At the r²SCAN level, FeAs2 (space group Pnnm) (at 4 GPa) shows a lattice parameter a of 5.217 Å, a unit cell dimension b of 5.916 Å, a unit-cell edge length c of 2.840 Å, a D_calc of 7.792 g/cm3, an average nearest-neighbour interatomic distance of 2.337 Å and a min. Fe–1NN distance of 2.337 Å. In experiments on FeAs2 (Pnnm), a = 5.268, b = 5.963, c = 2.901 Å (diffraction, on the paper's own axes). In experiments on FeAs2 (orthorhombic, Pnnm) at ambient pressure, the density is 7.477 g/cm³ (300 K). At the evGW0@r2SCAN level, Al₂CS (space group I-42d, tetragonal) shows a calculated direct band gap of 2.729 eV. According to MACE-MPA-0 (machine-learned potential), MgZn₇O₈ (space group P3m1, trigonal) (+3% biaxial strain in the (0001) plane) has a ΔE vs. the undeformed cell of 13.54 meV atom⁻¹ and a mean biaxial stress (tension positive) of 5.586 GPa. At the GGA-PBEsol level, tellurium dioxide (space group C2, monoclinic) (at 3 GPa) (remark: doubtful) shows a min. O–1NN distance of 1.926 Å. At the HSEsol level, SnGe (space group C2/m) shows a volume of 28 Å³/atom. According to LDA, YZr₂Al (space group P4/mmm, tetragonal) has a calculated bandgap of 0.0 eV. At the PBEsol+DMFT level, nickel monoboride (space group Cmcm, orthorhombic) (+6.75% shear strain between [100] and [010]) shows a maximum dynamically screened moment of a d shell in the paramagnetic state of 0.025 μ_B, a largest instantaneous d-electron local moment of 1.054 μ_B and a QP mass enhancement of 1.163. According to SevenNet-0 (machine-learned potential), PbSe2 (space group Pa-3) (+2.4% biaxial strain in the (111) plane, other dimensions held) has a ΔE vs. the undeformed cell of 7.073 meV atom⁻¹ and a mean biaxial stress (tension positive) of 1.377 GPa. At the AM05 level, HfRh₂Ni (space group P4/mmm, tetragonal) shows a calculated bandgap of 0.0 eV. At the GAM level, KBaTi₂O₆ (space group Fm-3m, cubic) (remark: doubtful) shows a volume of 13 Å³/atom. According to GFN1-xTB (tight binding), ω-niobium metal (+3% uniaxial strain along [1-100], other dimensions held) has a lowest ω_opt(Γ) (< 0 if imaginary) of -110.2 1/cm. At the r²SCAN level, Al₃GaSb₃P (space group R3m, rhombohedral) shows a ΔHf of -0.3 eV per atom. According to MACE-MPA-0 (machine-learned potential), Hf2Zr2CN3 (space group Cmmm) has a lowest ω_opt(Γ) (< 0 if imaginary) of 91.95 1/cm. According to LAK, TiFeNiAl (space group F-43m) has a total magnetic moment per atom of 0.2 μB/atom. At the r2SCAN+rVV10 level, FrRbCuAgTe₂ (space group C2/m, monoclinic) shows a conduction-band effective mass of 0.11 mₑ. According to HSE06+BSE, monoclinic barium carbonate has a binding energy E_bind of the lowest momentum-direct exciton of 2.335 eV and a refractive index n at 589 nm with electron-hole interaction of 1.767. When BaCO3 (Pnma) is measured, the refractive index is 1.6 (pigment). At the optB88-vdW level, AgCuSb (space group F-43m) shows a near-Fermi-level density of states (DOS, window half-width ≈ 0.2 eV) of 0.387 states/eV per atom and a ⟨vF⟩ of 8.806 10⁵ m/s. At the HSE level, ZrRhAuZn (space group I-4m2) (remark: doubtful: the average over energy may be far from the value at the Fermi level itself, and can even change the other way) shows a near-Fermi-level density of states (DOS, window half-width ≈ 0.2 eV) of 0.198 states/eV per atom. According to GGA-PBEsol, KCdClBr2 (space group P21/m) (on the lattice of RbCdClBr2) has a lowest ω_opt(Γ) (< 0 if imaginary) of 38.63 1/cm, a one-third of the trace of the high-frequency dielectric tensor of 3.281 and a n_avg (long-wavelength limit, mean over directions) of 1.811. At the GGA-PBEsol level, Zn3Si (space group Pmmm) shows a polycrystalline Poisson's ratio ν (Hill average) of 0.432, a longitudinal sound velocity vl (polycrystalline) of 4.072 km s⁻¹, a vt (polycrystal) of 1.411 km s⁻¹ and a ΘD (elastic) of 196.3 K. According to MACE-MPA-0 (machine-learned potential), CuIrNi₂Al₄ (space group Pmm2, orthorhombic) has a modulus of rigidity (Hill average) of 63.82 GPa, a Young's modulus E in the Hill approximation of 171.3 GPa, a polycrystalline Poisson's ratio ν (Hill average) of 0.342, a longitudinal sound velocity vl (polycrystalline) of 5.826 km s⁻¹, a vt (polycrystal) of 2.852 km s⁻¹ and a ΘD (elastic) of 408.5 K. At the r²SCAN level, alpha-silver gallium oxide shows a modulus of rigidity (Hill average) of 48.51 GPa, a Young's modulus E in the Hill approximation of 132.2 GPa, an elastic constant C11 of 258.4 GPa, an elastic constant C12 of 92.98 GPa, an elastic constant C13 of 80.74 GPa and an elastic constant C33 of 450.9 GPa. According to GGA-PBEsol, Ti₂VAu (space group P4/mmm, tetragonal) has an electron-phonon resistivity at 300 K of 26 μΩ cm. At the rSCAN level, cubic perovskite BaFeO₃ (at 6 GPa) shows a volume of 12 Å³/atom. As measured, BaFeO3 (R3m) at ambient pressure has a volume of 13.08 Å³/atom (293 K, diffraction).